First-principles data

| compound | symmetry | theory | result | experimental value |
|---|---|---|---|---|
| LaYP2O8 | #119 | DFT (PBEsol) | Voigt–Reuss–Hill shear modulus 47.40 GPa; modulus of elasticity (Hill average) 127.1 GPa; Γ-point frequency of the computational cell's topmost phonon branch 1038 cm⁻¹; mixing energy relative to YPO4 and LaPO4 in the I41/amd structure 21.83 meV/atom; Voigt-Reuss-Hill Poisson ratio ν_VRH 0.340; longitudinal sound velocity vl (polycrystalline) 6.572 km s⁻¹ | - |
| Ba2SrPt3Sb3 | R32 | PET-MAD-S 1.6 (machine-learned potential) | Voigt–Reuss–Hill shear modulus 22.10 GPa; modulus of elasticity (Hill average) 59.52 GPa; Γ-point frequency of the computational cell's topmost phonon branch 184.6 cm⁻¹; mixing energy relative to BaPtSb and SrPtSb in the P-6m2 structure 7.135 meV/atom; Voigt-Reuss-Hill Poisson ratio ν_VRH 0.347; longitudinal sound velocity vl (polycrystalline) 3.356 km s⁻¹ | - |
| ordered HgTe0.5S0.5 | #115 | r2SCAN meta-GGA | Voigt–Reuss–Hill shear modulus 8.30 GPa; modulus of elasticity (Hill average) 23.53 GPa; mixing energy relative to HgTe and HgS in the F-43m structure 32.18 meV/atom; Voigt-Reuss-Hill Poisson ratio ν_VRH 0.418; longitudinal sound velocity vl (polycrystalline) 2.776 km s⁻¹; S-wave velocity of the polycrystalline material 1.044 km s⁻¹ | - |
| yttrium tantalum oxide YTaO4 | #12 | DFT (PBE) | Voigt–Reuss–Hill shear modulus 40.10 GPa; modulus of elasticity (Hill average) 110.3 GPa; Voigt-Reuss-Hill Poisson ratio ν_VRH 0.375 | YTaO4 (P2/c): Young's modulus = 182 GPa (film, nanoindentation) |
| indium gallium aluminum nitride In4GaAlN6 | #156 | GFN1-xTB (tight binding) | Voigt–Reuss–Hill shear modulus 32.19 GPa; modulus of elasticity (Hill average) 85.39 GPa; c11 126.4 GPa; c12 59.10 GPa; c13 55.18 GPa; c33 147.0 GPa | - |
| Co-Ag-Pd compound Co4AgPd3 | #166 | EAM (force field) | Voigt–Reuss–Hill shear modulus 60.29 GPa; modulus of elasticity (Hill average) 163.3 GPa; c11 283.8 GPa; c12 144.7 GPa; c13 129.4 GPa; c33 303.4 GPa | - |
| ordered Ge1.5Si1.5N4 | #9 | MACE-MPA-0 (machine-learned potential) | Voigt–Reuss–Hill shear modulus 100.8 GPa; modulus of elasticity (Hill average) 255.6 GPa; Voigt-Reuss-Hill Poisson ratio ν_VRH 0.268; estimated Vickers hardness (empirical correlation) 15.22 GPa | - |
| hafnium zirconium tungsten nitride Hf2ZrW3N6 | #143 | MACE-MPA-0 (machine-learned potential) | Voigt–Reuss–Hill shear modulus 50.89 GPa; modulus of elasticity (Hill average) 142.7 GPa; Γ-point frequency of the computational cell's topmost phonon branch 542.4 cm⁻¹; mixing energy relative to ZrWN2 and HfWN2 in the P3 structure -6.075 meV/atom; Voigt-Reuss-Hill Poisson ratio ν_VRH 0.402 | - |
| ordered K0.25Na0.75Au2 | #156 | PET-MAD-S 1.6 (machine-learned potential) | Voigt–Reuss–Hill shear modulus 25.22 GPa; modulus of elasticity (Hill average) 67.61 GPa; Γ-point frequency of the computational cell's topmost phonon branch 182.3 cm⁻¹; mixing energy relative to KAu2 and NaAu2 in the P63/mmc structure 8.268 meV/atom; Voigt-Reuss-Hill Poisson ratio ν_VRH 0.340; longitudinal sound velocity vl (polycrystalline) 3.066 km s⁻¹ | - |
| SnSiO4 | Cmmm | DFT (PBEsol) | Voigt–Reuss–Hill shear modulus 128.1 GPa; modulus of elasticity (Hill average) 326.4 GPa; Voigt-Reuss-Hill Poisson ratio ν_VRH 0.275; longitudinal sound velocity vl (polycrystalline) 8.384 km s⁻¹; S-wave velocity of the polycrystalline material 4.674 km s⁻¹; Debye temperature ΘD from the average sound velocity 720.4 K | - |
| ordered GaP0.25As0.5Sb0.25 | #111 | PET-OMat-S (machine-learned potential) | Voigt–Reuss–Hill shear modulus 37.42 GPa; modulus of elasticity (Hill average) 92.23 GPa; c11 92.34 GPa; c12 38.36 GPa; c13 40.54 GPa; c33 93.56 GPa | - |
| HfZr2TiSi4 | Pm | MACE-MPA-0 (machine-learned potential) | Voigt–Reuss–Hill shear modulus 101.7 GPa; modulus of elasticity (Hill average) 250.3 GPa; Voigt-Reuss-Hill Poisson ratio ν_VRH 0.231 | - |
| yttrium scandium indium nitride YSc2InN4 | #139 | PET-MAD-S 1.6 (machine-learned potential) | Voigt–Reuss–Hill shear modulus 122.5 GPa; modulus of elasticity (Hill average) 299.9 GPa; c11 330.6 GPa; c12 92.58 GPa; c13 112.9 GPa; c33 336.5 GPa | - |
| ordered Al0.25Ga0.75Sb | #215 | PET-OMat-S (machine-learned potential) | Voigt–Reuss–Hill shear modulus 30.09 GPa; modulus of elasticity (Hill average) 74.45 GPa; mixing energy relative to GaSb and AlSb in the F-43m structure 1.220 meV/atom; Voigt-Reuss-Hill Poisson ratio ν_VRH 0.237; estimated Vickers hardness (empirical correlation) 4.544 GPa; longitudinal sound velocity vl (polycrystalline) 4.183 km s⁻¹ | - |
| zinc-blende CdTe | F-43m | optB88-vdW | Voigt–Reuss–Hill shear modulus 12.60 GPa; modulus of elasticity (Hill average) 33.99 GPa; c11 47.90 GPa; c12 32.35 GPa; c44 17.41 GPa; Voigt-Reuss-Hill Poisson ratio ν_VRH 0.349 | shear modulus = 14.2 GPa, Young's modulus = 35.9 GPa (ceramic, 298 K, hot pressed), C11 = 53.5 GPa (300 K), C12 = 36.81 GPa (zincblende, 298 K), C44 = 19.9 GPa (cubic, single crystal), Poisson's ratio = 0.41 (zincblende) |
| ordered Al0.5Ga0.5P | #115 | PET-MAD-S 1.6 (machine-learned potential) | Voigt–Reuss–Hill shear modulus 48.10 GPa; modulus of elasticity (Hill average) 120.0 GPa; Γ-point frequency of the computational cell's topmost phonon branch 429.3 cm⁻¹; mixing energy relative to GaP and AlP in the F-43m structure 1.512 meV/atom; Voigt-Reuss-Hill Poisson ratio ν_VRH 0.248; longitudinal sound velocity vl (polycrystalline) 6.667 km s⁻¹ | - |